Simulation summary

Formula & Symmetry & Case & Theory & Result & measured \\
\hline
Pt2Al & I4/mmm & - & DFT (LDA) & calculated VBM–CBM gap 0.00 eV & - \\
BaBO$_{3}$ & P1 & at 1.5 GPa & GW (G0W0 from HSE06) & calculated minimum direct band gap 6.771 eV & - \\
AlN & Fm$\bar{3}$m & - & DFT-PBEsol & volume 8.3 Å3/atom & AlN (P63mc): volume = 10.43 Å³/atom (diffraction) \\
Ba2TaSnO6 & P4/mmm & - & r2SCAN+SOC & electronic density of states near the Fermi level (within about 0.2 eV) 0.105 states/eV per atom & - \\
PtAl3 & P-3m1 & - & DFT-PBEsol & volume 15.6 Å3/atom & - \\
V$_{2}$NbRu & P4/mmm & - & DFT (r2SCAN) & calculated VBM–CBM gap 0.00 eV & - \\
Zn$_{2}$SnSiO$_{6}$ & R3 & - & hybrid DFT (HSE06) & calculated VBM–CBM gap 4.04 eV & - \\
LaHfSbO$_{6}$ & P312 & - & DFT-PBEsol & bulk modulus B 136 GPa & - \\